Computed values

| Crystal | Space group | Case | Theory | Remark | Result | experimental value |
|---|---|---|---|---|---|---|
| r-boron nitride | R3m | Va_B (q = 0) defect, 32-atom host supercell | rev-vdW-DF2 | - | mean outward NN displacement Δr around the defect 0.069 Å; greatest distance moved by any host atom 0.073 Å | - |
| ordered InSe0.75S0.25 | Cm | nanosheet, number of layers: 2 | r2SCAN+rVV10 | doubtful | CBM depth below vacuum 4.48 eV | - |
| PbGe3 | P-4m2 | Va_Ge (q = 0) defect (next to 4 Ge), germanium-rich, 32 atoms/cell | DFT-PBE | - | ΔE_f 1.46 eV | - |
| Al2SrSi2 | P-3m1 | (11-20) surface plane, d_slab = 6.3 Å | DFT-PBE | - | work function 3.80 eV | - |
| ordered Cd0.25Mg0.75O | P-4m2 | Ga_Mg defect (site 2 of 2), site fraction 1/12 | MACE-MPA-0 (machine-learned potential) | - | substitution energy 1.51 eV | - |
| Ti2ZrHfO8 | Cm | - | DFT-PBEsol | - | density 5.358 g/cm³; average nearest-neighbor distance ⟨d_NN⟩ 1.948 Å; unit-cell edge length a 10.84 Å; b 3.915 Å; length of lattice vector c 7.699 Å; conventional unit cell angle β 110.5 deg | - |
| WSnSe4 | P-6m2 | - | r2SCAN+rVV10 | - | density of electronic states g(E) within roughly 0.4 eV on either side of the Fermi level 0.187 states/eV per atom | - |
| AlInO3 | R32 | Pb_In defect, site fraction 1/8 | MS2 | doubtful: it includes the strain energy of another functional's geometry | substitution energy 2.75 eV | - |
| WNbSeS3 | Cm | - | PBE+D3(BJ) | - | formation enthalpy -0.97 eV/atom | - |
| KSbS2 | C2/c | (001) surface, 5.8 Å film | PBE0@PBE | - | computed lowest direct bandgap 2.895 eV | bulk KSbS2 (C2/c): band gap 1.67 eV (polycrystal, 300 K, database entry flagged as not calculated) |
| stishovite (silicon dioxide) | - | N_O defect, site fraction 1/16 | DFT-PBE | doubtful: it includes the strain energy of another functional's geometry | substitution energy 4.50 eV | - |
| FeSi-type chromium monosilicide | - | - | DFT (LDA) | doubtful: it includes the strain energy of another functional's geometry | formation enthalpy -0.31 eV/atom | formation enthalpy -15 kcal/mol (298 K) |
| Zn4Mg3O7 | R3m | Va_O (q = 0) defect (site 4 of 7), 42-atom cell, chemical potentials of the pure elements | DFT-PBE | - | ΔE_f 5.31 eV | - |
| ZrSi2-type hafnium disilicide | - | (001) surface plane, d_slab = 9.1 Å | DFT-PBEsol | - | average nearest-neighbor distance ⟨d_NN⟩ 2.521 Å; slab thickness d between the centres of the outermost atoms 7.538 Å; shortest interatomic distance d_min 2.370 Å | - |
| CdSiN2 | R3m | (11-20) surface, 7.8 Å film | DFT-PBE | - | ionisation energy 5.10 eV | - |
| 4H-tin(IV) sulfide | P63mc | - | PBEsol+D3(BJ)+SOC | doubtful: it includes the strain energy of another functional's geometry | formation enthalpy -0.60 eV/atom | SnS2 (P-3m1): formation enthalpy -40 kcal/mol (298 K) |
| Pt3S2Se4 | C2/m | Va_S (q = 0) defect, 27-atom cell, chemical potentials of the pure elements | PET-OMAD-S (machine-learned potential) | - | ΔE_f 1.87 eV | - |
| ordered In0.5Al0.5Bi | R-3m | - | DFT-PBE | - | volume per atom 29.3 Å³/atom | - |
| K2MnTe2 | Ibam | Sb substituting for Te, 12.5% Sb | revPBE | - | total magnetization of the cell 19 μB; highest spin moment of any atom 4.534 μB | - |
| Ga3NAs2 | P3m1 | Se_As defect (site 2 of 2), site fraction 1/8 | DFT-PBEsol | - | density of electronic states g(E) within roughly 0.4 eV on either side of the Fermi level 0.102 states/eV per atom | - |
| LaSi2TaO8 | I-4m2 | (100) surface plane, d_slab = 3.4 Å | DFT-PBE | - | CBM depth below vacuum 4.89 eV | - |
| actinium dihydride | Fm-3m | (111) surface plane, d_slab = 16.9 Å | MACE-MPA-0 (machine-learned potential) | - | E_surf 0.55 J/m² | - |
| ordered Si1.5Ge0.5C | Imm2 | - | DFT (LDA) | - | density of electronic states g(E) within roughly 0.4 eV on either side of the Fermi level 0.134 states/eV per atom | - |
| V2CN | P4/mmm | (110) surface plane, d_slab = 8.3 Å | PET-OMAD-S (machine-learned potential) | - | E_surf 0.99 J/m² | - |
| RhO2 | P42/mnm | (100) surface, 11.2 Å film | DFT-PBE | - | density of electronic states g(E) within roughly 0.2 eV on either side of the Fermi level 0.836 states/eV per atom | - |
| gold | - | - | LDA (VWN) | - | density of electronic states g(E) within roughly 0.2 eV on either side of the Fermi level 0.292 states/eV per atom; Fermi velocity averaged over the Fermi surface 13.20 10⁵ m/s | - |
| GaTe | - | sheet | DFT (r2SCAN) | - | CBM depth below vacuum 3.68 eV | - |
| Bi2In2Ni3 | C2/m | (001) surface plane, d_slab = 15.4 Å | DFT-PBEsol | - | E_surf 0.72 J/m² | - |
| In5Sb4Bi | Cm | Pb substituting for In (site 1 of 5), 1 in 15 | DFT (LDA) | - | computed E_gap (HOMO-LUMO) 0.000 eV | - |
| Mg2Ag4Ge2Te7S | P1 | - | DFT-PBEsol | - | volume per atom 29.6 Å³/atom | - |
| ordered Ta0.5Nb0.5N | Imm2 | - | DFT-PBE | - | bulk modulus B_0 326 GPa | - |
| stannic oxide | P3221 | (0001) surface plane, d_slab = 10.4 Å | SCAN | doubtful: it includes the strain energy of another functional's geometry | E_surf 0.70 J/m² | - |